DFT results

r2SCAN+U predicts that ZnPt3O7 (Pmn21) has a bulk modulus B of 174 GPa.
r2SCAN meta-GGA gives Ba2ZnN2 (#139) a bulk modulus B of 58 GPa.
r2SCAN meta-GGA predicts that Ta3Nb2C4N (#12) has a bulk modulus B of 322 GPa.
r2SCAN+rVV10 gives AlHf4S8 (#216) a bulk modulus B of 79 GPa.
r2SCAN meta-GGA predicts that GeOS (#24) has a bulk modulus B of 29 GPa.
r2SCAN meta-GGA gives Pa5Ni4In (#83) a bulk modulus B of 125 GPa.
Experimentally, LiH (Fm-3m) has a bulk modulus of 33.7 GPa. r2SCAN meta-GGA gives LiH (P63/mmc) a bulk modulus B of 30 GPa.
r2SCAN meta-GGA gives Zn3N2 (Ia-3) a bulk modulus B of 152 GPa.
r2SCAN meta-GGA predicts that Sr2AgInP2H2 (#115) has a bulk modulus B of 50 GPa.
r2SCAN+rVV10 gives Zn2InPS2 (#44) a bulk modulus B of 74 GPa.
r2SCAN meta-GGA gives K2LiAsO4 (#61) a bulk modulus B of 36 GPa.
In experiments on SnO2 (Pbcn), the bulk modulus is 208 GPa (powder, X-ray diffraction in a diamond anvil cell). r2SCAN+rVV10 predicts that scrutinyite-type tin dioxide has a bulk modulus B of 204 GPa.
r2SCAN+rVV10 gives In3BrCl3 (#221) a bulk modulus B of 29 GPa.
r2SCAN+rVV10 gives BaCa2P2 (#164) a bulk modulus B of 44 GPa.
r2SCAN meta-GGA predicts that BaSnS3 (#62) has a bulk modulus B of 52 GPa.
r2SCAN meta-GGA predicts that Tl2AgAuGe2Te6 (#15) has a bulk modulus B of 17 GPa.
r2SCAN meta-GGA predicts that Sc2Ti4O11 (Cc) has a bulk modulus B of 175 GPa.
r2SCAN meta-GGA predicts that SrZn4Ge (#187) has a bulk modulus B of 60 GPa.
r2SCAN+rVV10 predicts that Ga7AsN8 (Cm) has a bulk modulus B of 105 GPa.
r2SCAN+U predicts that RbCrVO3F3 (#11) has a bulk modulus B of 51 GPa.
r2SCAN meta-GGA predicts that Hf2TaBe2Ge2 (#71) has a bulk modulus B of 161 GPa.
r2SCAN+rVV10 gives CdGa2GeAs4 (#121) a bulk modulus B of 69 GPa.
r2SCAN+rVV10 predicts that ZnBeTe2 (#33) has a bulk modulus B of 56 GPa.
r2SCAN meta-GGA predicts that Hf2ZrO6 (#74) has a bulk modulus B of 191 GPa.